Calculated properties

| Formula | Space group | Method | High-frequency dielectric constant ε∞ (r2SCAN) | experimental value |
|---|---|---|---|---|
| NaGaSe2S2 | P1 | r2SCAN | 5.85 | - |
| tin oxide SnO | #185 | r2SCAN | 7.26 | - |
| NaRaSF | #129 | r2SCAN | 3.45 | - |
| Na(HF)2F·H2O | #9 | r2SCAN | 1.78 | - |
| BeP2O6 | #5 | r2SCAN | 1.92 | - |
| NbI2Cl2 | #71 | r2SCAN | 5.99 | - |
| Bi2GeO5 | Cmc21 | r2SCAN | 4.83 | - |
| α-SnSe | - | r2SCAN | 18.97 | electronic permittivity 16 (single crystal, along c, 295 K, far-infrared reflectance) |
| potassium lithium aluminum fluoride K2LiAlF6 | #123 | r2SCAN | 2.01 | - |
| NbOI3 | #5 | r2SCAN | 6.50 | - |
| CaLu2O4 | Pnma | r2SCAN | 4.00 | - |
| BaCa2Bi2 | P-3m1 | r2SCAN | 7.83 | - |
| Cs2KBiBr6 | I4/m | r2SCAN | 3.13 | - |
| Be(BF4)F | P212121 | r2SCAN | 1.77 | - |
| potassium lithium telluride KLiTe | #129 | r2SCAN | 4.10 | - |
| InGaS3 | Cmc21 | r2SCAN | 5.96 | - |
| cesium thorium fluoride Cs2ThF6 | #225 | r2SCAN | 2.05 | - |
| BC2N | #6 | r2SCAN | 8.38 | - |
| strontium magnesium nitride SrMg2N2 | #164 | r2SCAN | 5.35 | - |
| Mg(PO2F2)2·2H2O | #2 | r2SCAN | 2.11 | - |
| potassium lithium aluminum phosphide K2LiAlP2 | #72 | r2SCAN | 5.30 | - |
| magnesium hafnium fluoride MgHfF6 | #225 | r2SCAN | 1.93 | - |
| orthorhombic Ca2Si | Pnma | r2SCAN | 12.65 | - |
| MoNCl3 | #2 | r2SCAN | 4.30 | - |